ordered Si0.375Ge0.625 (Cm), +0.5% biaxial strain in the (001) plane | PET-OMat-S (machine-learned potential) | volume 22.6 Å³/atom
AlTiNbO6 (P42nm) | MACE-MPA-0 (machine-learned potential) (remark: without LO-TO splitting) | top optical phonon 808 cm-1
NiAs-type MoN (P63/mmc), +1% biaxial strain in the (0001) plane | GGA-PBEsol | density of states within about 0.2 eV of the Fermi level 0.469 states/eV per atom | mean Fermi velocity 6.993 10⁵ m/s | energy relative to the unstrained cell 4.035 meV/atom | mean in-plane stress, positive in tension 6.722 GPa
ZnGaAlO4 (Imma) | GGA-PBEsol | calculated smallest direct gap 3.199 eV
W3Mo5N8 (P-3m1) | TPSS | calculated band gap 0.00 eV
PbCd2SeTe2 (Cm) | GGA-PBEsol (remark: without LO-TO splitting) | top optical phonon 176 cm-1
SnGeSi (P3m1), -3% uniaxial strain along [11-20] | r2SCAN meta-GGA | volume 25.3 Å³/atom
ZrRuN2 (R-3m) | GGA-PBE | calculated band gap 0.37 eV
PdFe (Pm-3m) | r2SCAN meta-GGA (remark: not the ground state) | net moment 1.80 μB/atom; vs experimental value: PdFe (alloy, Fm-3m): saturation moment per atom 1.685 μB (magnetic induction)
Hf2Zr2TiN5 (I4mm) | PET-OMAD-S (machine-learned potential) (remark: without LO-TO splitting) | top optical phonon 636 cm-1
Mg8S5Se3 (P3m1) | PBE+D3(BJ) | volume 23.5 Å³/atom
CaAl2HfO6 (Imm2) | HSE06@PBE | calculated smallest direct gap 6.043 eV